Calculated properties

tetragonal Hf₂NbN₃ (#139); PBEsol; D_calc: 12.25 g/cm³; mean nearest-neighbour (NN) spacing: 2.193 Å; lattice parameter along the a axis: 3.150 Å; cell parameter along the c axis: 13.44 Å; mean distance d_avg of the 6 nearest atoms from the Nb site: 2.248 Å
trigonal ordered Hf₀.₅Ti₀.₅S₂ (#164), -1% biaxial strain in the (0001) plane; r2SCAN+D3(BJ); computed band-gap energy: 0.54 eV
WMoS3Se (P3m1); PET-OMat-S+D3(BJ) (machine-learned potential); V/N: 18.1 Å3/atom
Pb2Si3C3Sn2 (R3m); r2SCAN+rVV10; electronic density of states near the Fermi level (within about 0.2 eV): 0.289 states/eV per atom
trigonal Ta₂NbMn₈Al (#156); PBE; V/N: 12.9 Å3/atom
orthorhombic calcium iridate (CaIrO₃) (#63); PBE; lattice parameter along the a axis: 3.209 Å; lattice parameter b: 9.852 Å; cell parameter along the c axis: 7.356 Å; D_calc: 8.005 g/cm³; mean nearest-neighbour (NN) spacing: 2.087 Å; smallest first-neighbour distance of calcium: 2.326 Å [observed: a = 3.135, b = 9.876, c = 7.295 Å (2 K, diffraction, on the paper's own axes)]
SrNiInF7 (C2/c); r2SCAN; largest local spin magnetic moment μ_spin: 1.760 μ_B
orthorhombic GaAl₂P₂As (#44); PBE; formation energy from the elements: -0.52 eV per atom
trigonal ordered In₀.₇₅Ga₀.₂₅Se (#156), +1% biaxial strain in the (0001) plane; PET-OMAD-S+D3(BJ) (machine-learned potential); elastic strain energy: 1.402 meV/atom; direction-averaged in-plane stress σip (positive for tension): 0.840 GPa
ScGa2Al3N6 (Cm); PET-OMat-S (machine-learned potential); G_VRH: 89.92 GPa; VRH Young's modulus: 229.4 GPa
tetragonal ZrOS (P4/nmm), +0.75% biaxial strain in the (001) plane; PBE; hole effective mass (harmonic mean over directions): 0.474 m_e; elastic strain energy: 1.446 meV/atom; direction-averaged in-plane stress σip (positive for tension): 2.324 GPa
rutile stannic oxide, -1.5% uniaxial strain along [100]; PBEsol; V/N: 12.1 Å3/atom [observed: unstrained SnO2 (P42/mnm): volume 11.92 Å³/atom (diffraction)]
tetragonal ordered In₀.₅Sc₀.₅N (#122); PET-MAD-S 1.6 (machine-learned potential); Debye temperature (elastic): 415.4 K
cubic NiPt₂ (#225); PBEsol; minimum optical phonon frequency ω_min at the Γ point (imaginary modes negative): 126.6 cm-1
CoCl2, sheet, +1.5% uniaxial strain along a shortest lattice vector; PBEsol; minimum optical phonon frequency ω_min at the Γ point (imaginary modes negative): 156.2 cm-1
WMo (Cmmm), -0.75% biaxial strain in the (010) plane; PBE; distance from W to its farthest first-shell neighbor: 2.752 Å; perpendicular strain ε⊥ along the (010) normal: 0.693 %
orthorhombic ordered Zn₀.₂₅Cd₀.₇₅S (#38), Ima2 order; PBEsol (remark: doubtful: it includes the strain energy of another functional's geometry); relative energy E_rel (reference: P4̄3m ordering): 8.808 meV/atom
BaPbFeBiO6 (F-43m); MACE-MPA-0 (machine-learned potential); minimum optical phonon frequency ω_min at the Γ point (imaginary modes negative): -153.5 cm-1
Fe6Al2C (P4/mmm); MACE-MPA-0 (machine-learned potential); B0: 200 GPa
tetragonal barium iron tantalate (Ba₂FeTaO₆) (#123), at 12 GPa; PBEsol; V/N: 12.1 Å3/atom
SiGe (Cm); SevenNet-0 (machine-learned potential); V/N: 21.9 Å3/atom
BaRu2 (P6/mmm); PET-OMat-S (machine-learned potential); V/N: 26.1 Å3/atom
rutile ZnF2 (P42/mnm), +1.5% uniaxial strain along [001]; PET-OMat-S (machine-learned potential); V/N: 12.3 Å3/atom [observed: unstrained ZnF2 (P42/mnm): volume 11.55 Å³/atom (diffraction)]
monoclinic ordered Hf₀.₅Ti₀.₅NbSi₂ (#6), +0.75% biaxial strain in the (100) plane; PET-OMAD-S (machine-learned potential); elastic strain energy: 1.845 meV/atom; direction-averaged in-plane stress σip (positive for tension): 2.509 GPa